{"formula": "Sr3Sn2O7", "sg": "Cmc21", "xc": "r2SCANh", "volume [Å³ per atom]": 14.1, "measured": "Sr3Sn2O7 (Cmcm): volume = 14.12 Å³/atom (diffraction)"}
{"formula": "L12 Mg₃In", "xc": "r2SCAN", "volume [Å³ per atom]": 22.1}
{"formula": "BaCuSiTe₃", "sg": "Pc, #7", "xc": "r2SCAN+rVV10", "volume [Å³ per atom]": 31.0}
{"formula": "RhZn4", "sg": "I4/m", "xc": "r2SCAN", "volume [Å³ per atom]": 13.6}